Calculated properties

With rev-vdW-DF2, we obtain for WPtS4 in P2/m a computed energy gap of 0.00 eV. Calculations on CuAgAs₂N₄ in #82 with DFT-PBEsol yield an average volume per atom of 11.9 Å³/atom. With OFR2, we obtain for NbPt₄S₆Se₄ in #156 an average DOS within approximately ±0.4 eV of the Fermi level of 0.216 states/eV per atom. Calculations on Cr₆RuPd in #200 with RPA@r2SCAN yield a formation energy from the elements of 0.13 eV per atom. With DFT (LDA), we obtain for Nb2FeIr in P4/mmm an average DOS within approximately ±0.2 eV of the Fermi level of 1.189 states/eV per atom, an average Fermi velocity of 3.960 10⁵ m/s, a spin polarization near the Fermi level of -24.34 % and a maximum spin magnetic moment on a single atom of 1.031 μ_B. With DFT-PBEsol, we obtain for Na₂ZnSiSe₄ in #82 a computed min. direct gap of 2.135 eV. With DFT-HSE06, we obtain for Rb₂TiWN₄ in #82 (under biaxial strain of +2% in the (001) plane) an average volume per atom of 19.1 Å³/atom. With vdW-DF, we obtain for In4GaScP6 in Pmm2 a reciprocal of the direction-averaged inverse hole effective mass of 0.334 m₀. Calculations on Pt₆AgAu in #123 (under biaxial strain of +1.5% in the (001) plane) with DFT-r2SCAN yield an average volume per atom of 15.9 Å³/atom. In experiments on unstrained TiPd3 (Pm-3m), a = 3.82 Å (diffraction). Calculations on L12 TiPd3 in Pm-3m (-3% biaxial strain in the (111) plane) with DFT-r2SCAN yield a unit-cell edge length a of 3.848 angstrom, a mass density of 10.72 g/cm^3, an average distance from each atom to its closest neighbor of 2.674 angstrom, a d_min(Ti–first shell) of 2.674 angstrom, a longest Ti–neighbour distance in the first coordination sphere of 2.767 angstrom and a lattice strain perpendicular to the (111) planes of 2.070 %. With GW (G0W0 from HSE06), we obtain for Al₂Ge₂O₇ in #12 (under 9 GPa) a computed min. direct gap of 7.630 eV. Calculations on Sc₂HfNiCu₂Al₃ in #38 with DFT-r2SCAN yield an average volume per atom of 16.1 Å³/atom. Calculations on Sn₇S₂Se₂Te₃ in #12 (-1.5% [100] uniaxial strain) with DFT-PBEsol yield a longest Sn–neighbour distance in the first coordination sphere of 3.152 angstrom and an average Poisson strain of 0.272 %. With GLLB-SC, we obtain for Na2Ta2Se3S in P3m1 (-2% biaxial strain in the (0001) plane) a reciprocal of the direction-averaged inverse hole effective mass of 0.506 m₀. Calculations on TaW₆Ti in #123 with DFT-PBEsol yield a bulk modulus B of 280 GPa. Calculations on Pd₂CuSn in #123 (under 4 GPa) with DFT-r2SCAN (remark: without LO-TO splitting) yield a maximum zone-center phonon frequency (no LO-TO splitting) of 213 cm⁻¹.